Computed values

According to rSCAN, orthorhombic Ti2WNbO8 in Immm has a calculated bandgap of 0.00 eV. According to DFT-LDA, Ga<sub>4</sub>TeSe<sub>3</sub> in P3m1, no. 156 has a V/N of 24.8 Å³ per atom. According to r2SCAN meta-GGA, CsLuSn<sub>2</sub>O<sub>6</sub> in Amm2, no. 38 (at 1.5 GPa) has an a-axis lattice constant of 8.107 Å, a lattice parameter b of 5.752 Å, a c of 5.868 Å, a volumetric mass density of 7.784 g/cm³, a mean nearest-neighbour distance of 2.143 Å and an average distance from the Sn site to its 4 nearest neighbors of 2.041 Å. At the DFT (PBE) level, BaMgTe<sub>2</sub>O<sub>7</sub> in Ama2, no. 40 shows a V/N of 14.7 Å³ per atom. As measured, it has a volume of 14.04 Å³/atom (296 K, diffraction).